First-principles data

Within r²SCAN, the neutral Sn_i defect in La2Pd6BSn (space group C2/m, No. 12) (supercell size: 30 atoms) is found to have a density of states within about 0.4 eV of the Fermi energy of 0.449 states/eV per atom. A (010) thin film of SrMg5In6 (approximately 7 Å in thickness, {110}-oriented with respect to the parent tetragonal axes) was studied in MGGAC, where its density of states within about 0.2 eV of the Fermi energy equals 0.528 states/eV per atom. The (100) surface of Ta2WTiC4 (space group I-4m2, No. 119) (slab thickness = 6.6 Å) was studied in GGA-PBEsol, where its calculated E_gap equals 0.00 eV. Within GGA-PBEsol, the (11-20) surface of AgInSe2 (space group R3m, No. 160) (slab thickness = 4.3 Å) is found to have an ionisation energy of 5.78 eV. Within vdW-DF-cx, the (0001) surface of Sn2Se3 (space group R-3c, No. 167) (slab thickness = 6.5 Å) is found to have an E_vac − E_CBM of 4.27 eV. Within GGA-PBEsol, the Co_Ru defect in V3Mo2Ru (space group P4/mmm, No. 123) (substitution level 1/4) is found to have a density of states within about 0.4 eV of the Fermi energy of 0.785 states/eV per atom, a spin polarisation near the Fermi level of 5.31 %, a total magnetic moment per cell of 1.299 Bohr magnetons and a maximum local spin moment of 0.971 Bohr magnetons. The neutral Vac_F defect (5-fold site) in Fr2CuF5 (space group P4/mmm, No. 123) (pure-element reservoirs, 32-atom supercell) was studied in GGA-PBEsol (remark: doubtful: the cell isn't fully relaxed), where its defect formation enthalpy ΔHf equals 1.55 eV. Ti substituting for Y (next to 3 Ca, 12 Mg and 1 Y) in CaMg8Y3 (space group P3m1) (1 in 9) was studied in HSE, where its substitutional energy equals 1.33 eV. double perovskite La2NiRuO6 was studied in r²SCAN, where its unit-cell parameter a equals 5.539 Å, its b lattice parameter equals 5.614 Å, its length of lattice vector c equals 9.611 Å, its D_calc equals 7.194 g cm⁻³, its mean NN distance equals 2.080 Å and its β angle of the conventional unit cell equals 124.5 deg. Experiment gives it a = 5.569, b = 5.598 Å (diffraction, on the paper's own axes). The Ir_Rh defect in WRh3 (space group P63/mmc, No. 194) (substitution level 1/18) was studied in HSE03 (remark: doubtful: the average over energy may be far from the value at the Fermi level itself, and can even change the other way), where its density of states within about 0.4 eV of the Fermi energy equals 0.591 states/eV per atom. The (110) surface of V8Mo4Cr (space group C2/m) (7.6 Å film) was studied in WC (remark: doubtful: it includes the strain energy of another functional's geometry), where its surface energy γ equals 3.38 J/m². Pt2Ni (space group I4/mmm, No. 139) was studied in MEAM (force field), where its average volume per atom equals 13.7 Å^3/atom.